[AM05] wolframite WNiO4, aluminum atom occupying a nickel lattice site (AlNi), 1 out of 4 (remark: not the ground state): calculated largest energy gap near the Fermi level = 0.251 eV, calculated highest occupied to lowest unoccupied eigenvalue gap = 0.000 eV; vs experimental value: undoped WNiO4 (monoclinic wolframite, P2/c): band gap 3.0 eV (powder, 300 K, optical absorption)
[vdW-DF2] orthorhombic AlGa6As7 (Imm2, #44): calculated largest energy gap near the Fermi level = 0.363 eV, calculated highest occupied to lowest unoccupied eigenvalue gap = 0.363 eV
[PBE0] rhombohedral Cd5MgS2Se4 (R3, #146), zinc atom occupying a cadmium lattice site (ZnCd) (next to 1 S and 3 Se), 1 out of 10: calculated largest energy gap near the Fermi level = 2.755 eV, calculated highest occupied to lowest unoccupied eigenvalue gap = 2.755 eV
[HISS] SiAs2, neutral arsenic vacancy (VAs) (site 3 of 4) in a sheet, 48-atom supercell (remark: doubtful): calculated largest energy gap near the Fermi level = 0.879 eV
[optB88-vdW] monoclinic Al2MgGeN4 (Pm, #6), oxygen atom occupying a nitrogen lattice site (ON) (next to 1 Al, 1 Ge and 2 Mg), 1 out of 16: calculated largest energy gap near the Fermi level = 2.203 eV, calculated highest occupied to lowest unoccupied eigenvalue gap = 0.000 eV
[r²SCAN+D4+SOC] triclinic SrAs2S4 (P1, #1): calculated largest energy gap near the Fermi level = 1.623 eV, calculated highest occupied to lowest unoccupied eigenvalue gap = 1.623 eV
[sX-LDA] BaMgLaRuO6 (I-4) (remark: not the ground state): calculated largest energy gap near the Fermi level = 2.771 eV, calculated highest occupied to lowest unoccupied eigenvalue gap = 2.771 eV, max. atomic spin moment m_s = 2.405 μ_B
[DD-PBE0] tetragonal Li2CsBr3 (P-4m2, #115), selenium atom occupying a bromine lattice site (SeBr) (4-fold site), 1 out of 24 (remark: doubtful): calculated largest energy gap near the Fermi level = 3.570 eV